crystal & symmetry & system & measured & functional & remark & result \\
\hline
monoclinic LaYO$_{3}$ (lanthanum yttrium oxide) & Cm, monoclinic & ε$_{biax}$ = +2% in the (001) plane & - & DFT-LDA & - & longest O–X distance (X = first-shell neighbor) 2.637 Å; lattice strain Δd/d$_{0}$ of the (001) planes -1.593 % \\
orthorhombic PbTiO$_{3}$ (lead titanium oxide) & Amm2, orthorhombic & +1.5% biaxial (001) strain at constant perpendicular cell length & - & DFT (PBEsol) & - & computed bandgap energy 2.18 eV \\
hexagonal AlBAs$_{2}$ & P-6m2, hexagonal & - & - & PBE+D3(BJ) & doubtful & cell length c 6.819 Å \\
trigonal ordered InSe$_{0.75}$S$_{0.25}$ & P3m1, trigonal & - & - & PBE0@PBE & - & computed smallest valence-to-conduction band gap at the same k-point 1.745 eV \\
HfSiO4 & F-43m & - & - & HSE06@PBE & - & computed smallest valence-to-conduction band gap at the same k-point 6.418 eV \\
trigonal SnTiS$_{4}$ (tin titanium sulfide) & P3m1, trigonal & - & - & r2SCAN+D3(BJ) & - & electron effective mass 0.89 mₑ \\
monoclinic HfWO$_{5}$ (hafnium tungsten oxide) & C2, monoclinic & under 8 GPa pressure & - & DFT (PBEsol) & - & average volume per atom 11.4 Å3/atom \\
tetragonal Y$_{2}$Ti$_{2}$O$_{3}$S$_{3}$ & P-4m2, tetragonal & under 5 GPa pressure & - & DFT (PBEsol) & - & DOS near E$_{F}$ (about ±0.2 eV) 0.553 states/eV per atom; spin polarisation in the vicinity of the Fermi level -9.33 %; maximum atom-resolved spin moment 0.122 μB \\
rhombohedral MnRuO$_{3}$ (manganese ruthenium oxide) & R3c, rhombohedral & - & - & DFT (PBE) & - & computed bandgap energy 0.00 eV \\
cubic WFe$_{2}$Al intermetallic & Fm-3m, cubic & - & - & DFT (PBE) & not the ground state & DOS near E$_{F}$ (about ±0.2 eV) 0.794 states/eV per atom; avg. Fermi velocity v$_{F}$ 1.831 10⁵ m/s; spin polarisation in the vicinity of the Fermi level 89.76 %; maximum atom-resolved spin moment 0.533 μB \\
orthorhombic PdSe$_{2}$ & Pbca, orthorhombic & - & volume = 21.20 Å³/atom (diffraction) & rev-vdW-DF2 & - & average volume per atom 20.5 Å3/atom \\
tetragonal LiCoRhF$_{6}$ (lithium cobalt rhodium fluoride) & P4$_{2}$nm, tetragonal & - & - & PBE+U & - & heat of formation -2.36 eV/atom \\
trigonal ordered Cd$_{0.5}$Hg$_{0.5}$S & P3m1, trigonal & - & - & B3LYP & - & computed bandgap energy 1.41 eV \\
CdSn2O3 & C2/m & - & - & PET-OMAD-S (machine-learned potential) & - & average volume per atom 17.6 Å3/atom \\
K2SeO & P63mc & +1.6% uniaxial strain along [0001] & - & PBE0@PBE & - & computed smallest valence-to-conduction band gap at the same k-point 2.900 eV \\
rhombohedral ordered Zn$_{3}$Sb$_{1.5}$As$_{0.5}$ & R-3m, rhombohedral & - & - & PET-MAD-S 1.6 (machine-learned potential) & - & average volume per atom 23.5 Å3/atom \\
Mg2Ni & Fm-3m & - & - & DFT (PBE) & - & DOS near E$_{F}$ (about ±0.2 eV) 0.398 states/eV per atom; avg. Fermi velocity v$_{F}$ 7.556 10⁵ m/s; total energy with respect to the P6222 structure 216.6 meV atom⁻¹ \\
hexagonal CaCuP (calcium copper phosphide) & P6$_{3}$/mmc, hexagonal & -3% axial strain in the [0001] direction & - & revTPSS & - & DOS near E$_{F}$ (about ±0.2 eV) 0.116 states/eV per atom \\
CeB3C3 & R3m & +3% biaxial strain in the (0001) plane & - & DFT (PBE) & - & maximum atom-resolved spin moment 0.110 μB \\
orthorhombic ScCuZn intermetallic & Cmcm, orthorhombic & - & - & DFT (PBEsol) & - & density ρ 6.148 g/cm3; mean NN distance 2.590 Å; lattice parameter along the a axis 4.138 Å; lattice constant b 8.924 Å; cell length c 5.086 Å; ⟨d⟩ from the Cu site to its 11 NNs 2.728 Å \\
cubic NaNi$_{2}$ intermetallic & Fd-3m, cubic & - & - & PET-OMat-S (machine-learned potential) & - & lowest Γ-point phonon frequency excluding acoustic modes (imaginary reported as negative) 136.5 cm-1 \\
monoclinic H$_{2}$CdGeO$_{4}$ & Pm, monoclinic & ε$_{biax}$ = -1% in the (001) plane & - & DFT (PBEsol) & doubtful & shortest Cd–neighbor distance in the first coordination shell 2.207 Å \\
CdZnP4 & F222 & - & - & PET-OMat-S (machine-learned potential) & - & arithmetic mean of the Voigt and Reuss shear moduli 29.38 GPa; Hill Young's modulus E$_{H}$ 72.98 GPa; Voigt-Reuss-Hill Poisson ratio ν$_{VRH}$ 0.242; longitudinal acoustic velocity (polycrystalline average) 4.662 km/s; polycrystalline transverse sound velocity 2.720 km/s; elastic Debye temperature θ$_{D}$ 325.5 K \\
hexagonal TaMoS$_{4}$ (tantalum molybdenum sulfide) & P-6m2, hexagonal & - & - & PBE+D3(BJ) & - & lattice parameter along the a axis 3.228 Å; cell length c 11.99 Å; density ρ 6.218 g/cm3; mean NN distance 2.434 Å \\
Sb$_{2}$Se$_{2}$Te & - & nanosheet, uniaxial strain ε$_{yy}$ = +2.25%, y in-plane and ⊥ shortest lattice vector & - & r2SCAN+D4 & - & directional harmonic mean hole mass ⟨1/m$_{h}$*⟩⁻¹ 0.674 mₑ \\
B8 BaO & - & -1.6% axial strain in the [1-100] direction & unstrained BaO (NaCl type, Fm-3m): smallest direct gap = 3.98 eV (single crystal, 2 K, direct gap at X point) & HSE06@PBE & - & computed smallest valence-to-conduction band gap at the same k-point 3.955 eV \\
trigonal TiGeSi$_{2}$O$_{8}$ & P3m1, trigonal & under 20 GPa pressure & - & DFT (PBEsol) & doubtful & directional harmonic mean hole mass ⟨1/m$_{h}$*⟩⁻¹ 1.713 mₑ \\
trigonal BaSr$_{2}$MgSn$_{2}$O$_{8}$ & P-3m1, trigonal & - & - & DFT (PBE) & - & density ρ 5.248 g/cm3; mean NN distance 2.087 Å; lattice parameter along the a axis 5.879 Å; cell length c 7.424 Å; ⟨d⟩ from the Sn site to its 4 NNs 1.960 Å \\
cubic Ti$_{3}$AlB (titanium aluminum boride) & Pm-3m, cubic & - & - & revPBE & - & DOS near E$_{F}$ (about ±0.2 eV) 0.612 states/eV per atom \\
orthorhombic ordered Mg$_{0.25}$Zn$_{0.75}$O & Amm2, orthorhombic & - & Mg0.25Zn0.75O (alloy, wurtzite, P63mc): band gap = 3.8 eV (film, 300 K, optical absorption) & HSE06@PBE & - & computed bandgap energy 2.97 eV \\
ordered Hf$_{0.75}$Ti$_{0.25}$S$_{2}$ & - & nanosheet, under an in-plane biaxial strain of -2% & - & DFT (PBEsol) & - & lowest Γ-point phonon frequency excluding acoustic modes (imaginary reported as negative) -81.50 cm-1 \\
monoclinic LiCuO$_{2}$ (lithium copper oxide) & C2/m, monoclinic & under 2.5 GPa pressure & - & GW (G0W0 from LDA) & - & computed bandgap energy 1.61 eV \\